DFT results

| Crystal | Symmetry | System | Theory | Result | lab value |
|---|---|---|---|---|---|
| orthorhombic CrB | - | - | PBEsol | unit-cell parameter a 2.897 Å; unit-cell parameter b 7.778 Å; c-axis length 2.897 Å; calculated density 6.391 g/cm³; avg. NN distance rNN 1.955 Å | a = 2.967, b = 7.868, c = 2.931 Å (Guinier-Hägg X-ray diffraction, on the paper's own axes), density 6.05 g/cm³ (orthorhombic (ξ), pycnometry) |
| Au4SnBi | R3, #146 | at 8 GPa | r2SCAN | unit-cell parameter a 5.499 Å; c-axis length 13.60 Å; calculated density 15.60 g/cm³; avg. NN distance rNN 2.840 Å; avg. NN distance at the Bi site (16 neighbors) 3.277 Å | - |
| Co3Ge2S2 | R-3m, #166 | uniaxial strain ε = -2.4% along [0001] | PBEsol | unit-cell parameter a 5.136 Å; c-axis length 12.00 Å; calculated density 7.015 g/cm³; avg. NN distance rNN 2.218 Å; shortest Co–X distance (X in the first shell) 2.106 Å; longest Co bond length in the first coordination shell 2.106 Å | - |
| cubic Laves phase CaRh2 | - | at 5 GPa | PBE | unit-cell parameter a 7.471 Å; calculated density 7.834 g/cm³; avg. NN distance rNN 2.793 Å; shortest Rh–X distance (X in the first shell) 2.641 Å; longest Rh bond length in the first coordination shell 2.641 Å; relative change in volume ΔV/V0 -3.625 % | CaRh2 (Fd-3m) at ambient pressure: a = 7.533 Å (powder) |